Benchmark for beta-USi2

Density. In the lab it is 9.25 g/cm³ (β, hexagonal, X-ray) and 9.3 g/cm³ (β, C32 type, from lattice constants). Calculations give 9.04 g/cm³ with DFT (PBE), 8.77 g/cm³ with DFT (r2SCAN) and 9.393 g/cm³ with DFT (PBEsol).

Volume. In the lab it is 20.08 Å³/atom (diffraction). Calculations give 17.38 Å³/atom with MS-B86bl, 16.99 Å³/atom with DFT (LDA), 18.02 Å³/atom with DFT (PBE), 17.34 Å³/atom with DFT (PBEsol), 17.86 Å³/atom with PET-OMat-S (machine-learned potential), 17.84 Å³/atom with SevenNet-0 (machine-learned potential) and 18.45 Å³/atom with DFT (r2SCAN).

Lattice constant c. Experiment gives 3.852 Å (X-ray diffraction) and 4.72 Å (diffraction). Calculations give 3.756 Å with DFT (PBEsol).

Lattice constant a. Experiment gives 3.839 Å (diffraction) and 4.028 Å (β, hexagonal, X-ray diffraction). Calculations give 3.999 Å with DFT (PBEsol).